First-principles data

Formula, Space group, System, Method, Remark, Result, experimental value
MoNi7, "Fm-3m, #225", -, DFT (LDA), -, DOS within ~0.2 eV of E_F 1.368 states/eV per atom; largest local spin magnetic moment μ_spin 0.000 μ_B, -
TaW3Pt2, "Cmmm, #65", -, DFT-PBEsol, -, DOS within ~0.2 eV of E_F 0.567 states/eV per atom; polycrystalline shear modulus in the Voigt-Reuss-Hill approximation 77.77 GPa; E_VRH 214.9 GPa; VRH Poisson's ratio 0.382; polycrystalline longitudinal elastic wave velocity v_l 4.524 km/s; S-wave velocity of the polycrystalline material 1.978 km/s, -
Mg2LaZnP3, "P6_3/mmc, #194", -, v2-sregTM, -, directional harmonic mean hole mass ⟨1/m_h*⟩⁻¹ 0.284 mₑ, -
ruthenium tetroxide, "C2/c, #15", uniaxial strain ∥ [100]: +0.75%, r2SCAN+D3(BJ), -, unit-cell parameter a 9.212 Å; unit cell dimension b 4.302 Å; lattice constant c 8.266 Å; D_calc 3.750 g/cm³; nearest-neighbor distance averaged over all atoms 1.688 Å; shortest Ru–neighbor distance in the first coordination shell 1.688 Å, "unstrained RuO4 (monoclinic, C2/c): density 3.29 g/cm³ (298 K)"
Pb4H6Cl10Si4, P-1, -3.6% uniaxial strain along [100], HSE06+D3(BJ), -, "computed direct gap E_g,dir 3.029 eV; directional harmonic mean hole mass ⟨1/m_h*⟩⁻¹ 5.221 mₑ", -
Al2Se5, "C2/m, #12", P = 4.5 GPa, rVV10, -, electron band mass 0.20 mₑ, -
magnesium indium oxide, "Cmce, #64", -, mBEEF, -, electron band mass 0.23 mₑ, -
InSc2Al4N7, "R3m, #160", ε_biax = -1% in the (0001) plane, evGW0@r2SCAN, -, computed energy band gap 2.76 eV, -
Ca2Co2CuO5, "Amm2, #38", -, DFT-PBEsol, -, net spin moment 0.34 μ_B/atom, -
calcium oxide, -, uniaxial strain ∥ [110]: +1.2%, DFT-HSE06, -, "computed direct gap E_g,dir 5.693 eV; strain energy E_s 1.191 meV atom⁻¹; σ_uniaxial (tensile > 0) 2.290 GPa", "unstrained CaO (NaCl type, Fm-3m): smallest direct gap 6.88 eV (single crystal, 2 K, direct gap at X point)"
YbBi2O4I, "P4/mmm, #123", -, DFT-r2SCAN, -, E_f -1.81 eV atom⁻¹, -
Al3Ga3S6TeSe2, "Cm, #8", "(001) biaxial strain, ε_∥ = +3%, ε_⊥ = 0", r2SCANh, -, "computed direct gap E_g,dir 1.669 eV", -
PbSn2ZnTe4, "P4mm, #99", -, DFT-HSE06, -, DOS within ~0.2 eV of E_F 0.097 states/eV per atom, -
orthorhombic nickel germanide, "Pnma, #62", uniaxial strain ∥ [001]: -1.5%, DFT-PBEsol, -, volume 13.0 A^3/atom, unstrained NiGe (Pnma): volume 13.40 Å³/atom (diffraction)
TiMo3S2Te6, P3m1, at 1.5 GPa, M06-SX, -, DOS within ~0.4 eV of E_F 0.135 states/eV per atom, -
C4H6O2Se2, "P-1, #2", -, PET-OMAD-S+D3(BJ) (machine-learned potential), without LO-TO splitting, highest phonon wavenumber at q = 0 (without LO–TO splitting) 3074 1/cm, -
In3Se3S, "R-3m, #166", -, PBEsol+SOC, -, computed energy band gap 0.00 eV, -
Ti4CoCu8Al3, "P4/mmm, #123", -, DFT-PBEsol, -, volume 13.1 A^3/atom, -
Cd2InSbO6, "R3, #146", uniaxial strain ∥ [0001]: +1.5%, DFT-HSE06, -, computed energy band gap 2.34 eV, -
Au2MgSiS3Se, "Cm, #8", -, r2SCANh, -, photon energy at which the absorption coefficient reaches 10 μm⁻¹ 2.901 eV; reflectance at 589 nm 22.29 %; n(589 nm) 2.788; imaginary refractive index (589 nm) 0.000; n(193 nm) 2.192; imaginary refractive index (193 nm) 1.576, -
Na2InBiI6, "R3, #146", -, DFT-r2SCAN, -, volume 41.9 A^3/atom, -
ordered Ta0.2Nb0.8Mo, "P4/mmm, #123", -, DFT (LDA), doubtful: it includes the strain energy of another functional's geometry, E_f -0.11 eV atom⁻¹, -
MgCuSb, "P6_3/mmc, #194", -, DFT-PBEsol, -, volume 20.0 A^3/atom, MgCuSb (F-43m): volume 19.55 Å³/atom (diffraction)
SmAsO4, I41/a, "+1.6% biaxial strain in the (001) plane, other dimensions held", DFT-HSE06, -, net spin moment 0.83 μ_B/atom, -